Calculated properties

Calculations on monoclinic ZrBaSi2O7 in C2, #5 with r2SCAN+D3(BJ) yield a heat of formation of -3.30 eV atom⁻¹.
Calculations on orthorhombic Al2GaN3 in Imm2, #44 (at p = 20 GPa) with DFT-r2SCAN yield a computed band gap of 3.93 eV. In experiments on Al2GaN3 (alloy, P63mc), the band gap is 4.87 eV (film, optical transmittance and reflectance).
With BLYP, we obtain for Li2O in Fm-3m (+1.5% uniaxial strain along [001]) a lowest q = 0 optical phonon frequency ν_opt (minus sign if imaginary) of 403.0 1/cm, a mean high-frequency relative permittivity of 2.770, a n∞ (orientational average) of 1.664 and a birefringence (ne − no) of -0.001. Experimentally, unstrained Li2O (Fm-3m) has an electronic permittivity of 2.68 (infrared reflectivity). Experimentally, unstrained Li2O (cubic, Fm-3m) has a refractive index of 1.644 (at 589 nm, 298 K).
Calculations on trigonal Zn2CdS3 in P3m1, #156 (+1.6% (11-20) biaxial strain) with PET-OMAD-S (machine-learned potential) yield a V/N of 21.4 Å^3/atom.
With DFT-HSE06, we obtain for TiAs in P63/mmc (at 2.5 GPa) a N(E) within ~0.2 eV of EF of 0.306 states/eV per atom.
With PET-OMat-S+D3(BJ) (machine-learned potential), we obtain for hexagonal Cd6SeS5 in P-62m, #189 a polycrystalline shear modulus in the Voigt-Reuss-Hill approximation of 15.62 GPa, a polycrystalline Young's modulus (Hill) of 43.76 GPa, a c11 of 100.4 GPa, a c12 of 60.65 GPa, a c13 of 51.95 GPa and a c33 of 131.2 GPa.
Calculations on monoclinic Cu2Lu2S2TeSe in Cm, #8 with MACE-MPA-0 (machine-learned potential) yield a V/N of 22.8 Å^3/atom.
With DFT-r2SCAN, we obtain for monoclinic Al5GaP5As in Cm, #8 ((001) in-plane biaxial strain of +2%, no out-of-plane cell relaxation) (remark: without LO-TO splitting) a highest Γ-point phonon frequency of 432 1/cm.
With HSE12s, we obtain for triclinic Mo5Ta in P-1, #2 a V/N of 15.7 Å^3/atom.
Calculations on monoclinic PtBa4 in P2/m, #10 with rev-vdW-DF2 (remark: without LO-TO splitting) yield a highest Γ-point phonon frequency of 107 1/cm.
Calculations on tetragonal aluminium niobate (AlNbO4) in I-4m2, #119 with LAK yield a computed band gap of 2.06 eV.
With mTASK, we obtain for tetragonal CaMg2NBi in P4/mmm, #123 (using the CaMg2NSb cell parameters) a computed direct gap Eg,dir of 0.934 eV.